{"compound": "In3Ga2P3As2", "space_group": "R3m", "method": "HSEsol", "theoretical minimum direct band gap [eV]": 0.821}
{"compound": "cubic lithium zinc nitride (LiZnN)", "space_group": "F-43m, #216", "system": "(110) facet, 10.4 Å film", "measured": "bulk LiZnN (F-43m): band gap = 1.98 eV (photoacoustic spectroscopy)", "method": "PBE", "theoretical minimum direct band gap [eV]": 0.536}
{"compound": "monoclinic lanthanum tantalate (LaTaO4)", "space_group": "C2/m, #12", "system": "(001) facet, 14.2 Å film", "method": "PBE", "theoretical minimum direct band gap [eV]": 3.716}
{"compound": "BN", "space_group": "F-43m", "system": "(110) surface, 11.5 Å film", "measured": "BN (hexagonal (h-BN), P63/mmc): smallest direct gap = 6.4 eV (film, 300 K, photocurrent spectroscopy)", "method": "HSE06@PBE", "theoretical minimum direct band gap [eV]": 4.512}
{"compound": "rhombohedral tungsten disulfide", "system": "two-dimensional structure, 2 layers", "measured": "bulk WS2 (3R, R3m): smallest direct gap = 2.06 eV (77 K, A exciton transition energy, exciton binding not added)", "method": "LDA", "theoretical minimum direct band gap [eV]": 1.823}
{"compound": "monoclinic Bi2InSbTe3Se3", "space_group": "Cm, #8", "method": "PBE+D3(BJ)", "theoretical minimum direct band gap [eV]": 0.356}
{"compound": "orthorhombic Mg2ZnO3 (magnesium zinc oxide)", "space_group": "Immm, #71", "system": "(001) facet, 18.1 Å film", "method": "PBEsol", "theoretical minimum direct band gap [eV]": 1.446}
{"compound": "monoclinic zinc metastannate (ZnSnO3)", "space_group": "C2/m, #12", "system": "(100) facet, 6.3 Å film", "measured": "bulk ZnSnO3 (R-3): band gap = 3.7 eV (powder, optical absorption)", "method": "HSE06@PBE", "theoretical minimum direct band gap [eV]": 2.244}
{"compound": "chalcopyrite magnesium silicon nitride", "space_group": "I-42d, #122", "measured": "MgSiN2 (Pna21): smallest direct gap = 6.35 eV (film, optical transmittance)", "method": "PBEsol", "theoretical minimum direct band gap [eV]": 3.568}
{"compound": "hexagonal zinc telluride(10-10) surface", "space_group": "P63mc, #186", "system": "7.4 Å film", "measured": "ZnTe (P63mc): band gap = 2.3 eV (nanostructure, micro-photoluminescence of single nanowires at room temperature)", "method": "HSE06@PBE", "theoretical minimum direct band gap [eV]": 2.629}
{"compound": "LiBGeO4", "space_group": "I-4", "system": "(100) surface, 9.1 Å film", "method": "LDA", "theoretical minimum direct band gap [eV]": 3.269}
{"compound": "SrCa3O4", "space_group": "R-3m", "system": "(11-20) surface, 6.9 Å film", "method": "PBEsol", "theoretical minimum direct band gap [eV]": 2.240}